Within r²SCAN, Ca2Au2Cu3 (C2/m) (-1.2% strain applied along the [001] axis) is found to have a maximum distance from Cu to its first-shell neighbors of 3.217 Å and an average transverse strain of 0.397 %.

TaSe2 (R-3m) (+1.6% biaxial strain in the (0001) plane) was studied in optB88-vdW, where its DOS within ~0.2 eV of EF equals 0.620 states/eV per atom and its average vF equals 4.384 10⁵ m/s.

K3Na2Br5 (I4/mmm) was studied in MS0, where its conduction-band effective mass equals 0.40 m_0.

NbS3-I (P-1) (+0.8% biaxial strain in the (001) plane) was studied in HSE06+D3, where its theoretical energy band gap equals 1.2 eV. Experimentally, unstrained NbS3 (P-1) has a band gap of 1.0 eV (photoconduction edge).